Crystal  Space group  Case  Functional  Volume [Å³/atom]  experiment
hexagonal MnNiGe  -  -1% (0001) biaxial strain  SevenNet-l3i5 (machine-learned potential)  12.4  -
Cu2O  Pn-3m  +3% biaxial strain in the (111) plane  PET-MAD-S 1.6 (machine-learned potential)  12.8  unstrained Cu2O (Pn-3m): volume 12.96 Å³/atom (diffraction)